{"formula": "MnP-type PdGe", "xc": "r2SCAN0", "volume per atom [A^3/atom]": 15.7, "observed": "volume = 15.75 Å³/atom (diffraction)"}
{"formula": "NiAs-type PtSn", "sg": "P63/mmc", "xc": "MS2", "volume per atom [A^3/atom]": 20.3, "observed": "volume = 19.91 Å³/atom (diffraction)"}